Calculated properties

compound & space group & system & theory & remark & result & experiment \\
\hline
Janus SnSSe & - & +1% (0001) biaxial strain & DFT (LDA) & - & theoretical E$_{gap}$ 0.48 eV & SnSSe (alloy, P-3m1): band gap 1.59 eV (nanostructure, diffuse reflectance) \\
rhombohedral BiGaS$_{3}$ & #161 & under an applied pressure of 0.5 GPa & DFT-PBEsol & - & V/N 21.7 Å³/atom & - \\
trigonal ordered In$_{0.5}$Al$_{0.5}$N & #156 & +1.5% (0001) biaxial strain & GW (G0W0@PBE) & - & theoretical E$_{gap}$ 1.54 eV & In0.5Al0.5N (alloy, wurtzite, P63mc): optical gap 2.56 eV (film, sputtered on sapphire, degenerate n-type 10^20-10^21 cm-3, Burstein-Moss shifted) \\
CaTi2GeO6 & Fm-3m & - & DFT-PBEsol & doubtful & hole effective mass (harmonic mean over directions) 1.264 m₀ & - \\
trigonal Sb$_{2}$SSe$_{2}$ & #156 & under an applied pressure of 3 GPa & PBE+D3(BJ) & doubtful: the gap is so narrow that the bands may be inverted & hole effective mass (harmonic mean over directions) 0.278 m₀ & - \\
PtNiSi2 & Pmc21 & -0.75% biaxial strain in the (001) plane & DFT-r2SCAN & - & Fermi-level density of states 0.211 states/eV per atom; elastic strain energy 1.494 meV per atom; ⟨σ$_{∥}$⟩ (tension positive) -2.505 GPa & - \\
K2PdC2 & P-3m1 & +1.2% uniaxial strain along [0001] & PET-MAD-S 1.6 (machine-learned potential) & without LO-TO splitting & highest Γ-point phonon frequency 1793 cm-1 & unstrained K2PdC2 (P-3m1): highest zone-centre phonon 1850 cm⁻¹ (powder, Raman) \\
orthorhombic MoRu$_{3}$ & #44 & +1.5% [001] uniaxial strain & PET-OMat-S (machine-learned potential) & - & elastic strain energy 3.440 meV per atom; stress along the uniaxial loading direction (positive for tension) 5.152 GPa & - \\
rhombohedral ordered CsI$_{0.5}$Br$_{0.5}$ & #166 & - & revPBE & - & theoretical minimum direct band gap 4.150 eV & - \\
tetragonal CaIr$_{2}$As$_{2}$ & #139 & - & PET-OMat-S (machine-learned potential) & - & enthalpy of formation -0.55 eV/atom & - \\
orthorhombic HfTiSi$_{2}$O$_{8}$ & #71 & - & LAK & - & electron effective mass 0.98 m₀ & - \\
yavapaiite-type BaSnP$_{2}$O$_{8}$ & - & +1.6% [001] uniaxial strain & DFT (LDA) & - & theoretical minimum direct band gap 3.913 eV & unstrained BaSnP2O8 (C2/m): optical gap 3.65 eV (UV absorption edge, UV-Vis absorption) \\